rhombohedral NbKO3 by DFT-PBEsol -> mean atomic volume 12.8 A^3/atom [lab value: NbKO3 (P4mm): volume = 12.98 Å³/atom (diffraction)]
ZnSO4 (space group Pnma), +0.8% uniaxial strain along [010] by DFT-PBEsol -> lattice parameter along the a axis 8.601 Å, length of lattice vector b 6.731 Å, unit cell dimension c 4.764 Å, mass density 3.888 g/cm³, average nearest-neighbour interatomic distance 1.566 Å, minimum first-shell distance around S 1.475 Å [lab value: ZnSO4 (Pnma): a = 8.58, b = 6.73, c = 4.77 Å (diffraction, on the paper's own axes); unstrained ZnSO4 (zinkosite, Pnma): density = 3.883 g/cm³ (298 K)]
tetragonal Cd3Ca2As3 (space group P4mm, no. 99) by DFT-r2SCAN -> formation energy per atom -0.48 eV per atom
L21 InMnNi2 by WC -> magnetic moment per atom 1.06 μB per atom [lab value: saturation moment per atom = 1.11 μB (L21, spontaneous magnetisation at 4.2 or 5 K)]
monoclinic MnI2 (space group C2/m, no. 12), +3.6% uniaxial strain along [010] by mBJ -> magnetic moment per atom 0.00 μB per atom
tetragonal GeBiGaS4 (space group I-4m2, no. 119) by PET-OMat-S (machine-learned potential) (remark: without LO-TO splitting) -> highest phonon wavenumber at q = 0 (without LO–TO splitting) 253 cm-1
Zr2Se3S, atomically thin sheet, -1.5% biaxial strain in its plane by DFT (LDA) -> E_vac − E_CBM 5.50 eV
orthorhombic NiCoWMn (space group Fmmm, no. 69), -0.75% biaxial strain in the (001) plane by DFT-r2SCAN -> DOS(E_F) 1.107 states/eV per atom, energy relative to the unstrained structure 2.681 meV/atom, average in-plane stress (tensile positive) -4.733 GPa
hexagonal BN, +2% uniaxial strain along [0001] by non-SCC DFTB+LJ (tight binding) (remark: doubtful) -> orientationally averaged effective hole mass (harmonic average) 0.943 m_0
monoclinic Ge3Si3N8 (space group Pm, no. 6), -0.5% uniaxial strain along [001] by DFT-PBEsol -> maximum first-shell Ge–neighbour separation r_max 1.876 Å, mean strain normal to the load axis 0.146 %
tetragonal Ni2Pd (space group I4/mmm, no. 139) by PET-OMat-S (machine-learned potential) -> wavenumber of the lowest-lying optical phonon at the Brillouin zone centre (negative if imaginary) 144.4 cm-1
monoclinic Bi2AuMg4Sb3 (space group Pm, no. 6), +2.4% uniaxial strain along [100], other dimensions held by DFT (LDA) -> DOS near E_F (about ±0.2 eV) 0.097 states/eV per atom